First-principles data

Ti8O13 [R-3] by r2SCAN+U => mass density 3.88 g cm⁻³, energy above the convex hull of competing phases 36 meV/atom
LaOS [Cmce] by phonons at Γ and the response to a field (r2SCAN) => low-frequency dielectric constant used as input to AMSET 15.3, polar phonon effective energy ħω_eff 45 meV
Bi6SnCu2 [R-3m] by r2SCAN+rVV10 => mass density 9.23 g cm⁻³, energy above the convex hull of competing phases 103 meV/atom, crystal binding energy relative to isolated atoms 2.90 eV atom⁻¹, D(EF) 0.412 per eV per atom
ZnGe3As2 [Cmc21], temperature: 300 by Boltzmann equation in PET-MAD, on a structure that the potential relaxed and DFT didn't => relative weight of the Wigner coherence term in κ_lat at 300 K (BTE with an ML interatomic potential) 1.41 %, four-phonon scattering rate normalized to the total rate for heat-carrying phonons at 300 K (BTE with MLP force constants) 9.4 %, thermal-conductivity-weighted median phonon mean free path at 300 K from the BTE with a machine-learning interatomic potential 111.6 nm, κ_lat (a axis, 300 K, MLIP-BTE) 15.09 W/(m K), bb component of the lattice thermal conductivity tensor at 300 K (BTE with MLIP force constants) 14.41 W/(m K), c-axis lattice thermal conductivity at 300 K from the Boltzmann transport equation with a machine-learned potential 14.01 W/(m K)
Hf8O15 [P1] by G0W0@r2SCAN => calculated G₀W₀ quasiparticle gap to which the spectrum is aligned 2.93 eV, bandgap calculated with G0W0 2.93 eV
HgNiO2 [R-3m], temperature: 300, grain: 50 by r2SCAN+U => four-phonon contribution to the total scattering rate of heat-carrying phonons at 300 K (BTE, r2SCAN+U) 9.0 %, MFP above which phonons contribute half of κL at 300 K from the Boltzmann transport equation with r²SCAN+U 61.6 nm, ratio of polycrystalline (50 nm grains) to single-crystal lattice thermal conductivity at 300 K in r2SCAN+U 47 %
Mn3Ca2O8 [R-3m] by HSE (remark: the magnetic order is undecided) => maximum magnetic moment on an individual atom 2.65 μ_B, net magnetization 0.70 T, energy of the lowest non-ferromagnetic order relative to the ferromagnetic state 0.0 meV per magnetic atom; vs expt.: Mn3Ca2O8 (C2/m): ordered moment 2.5 μB (for Mn, 4 K, neutron powder diffraction)
ZnC3H9P2O6N·H2O [P-1] by HSE06+D3 => calculated min. direct gap 6.93 eV, mass density 2.22 g cm⁻³, energy above the convex hull of competing phases 110 meV/atom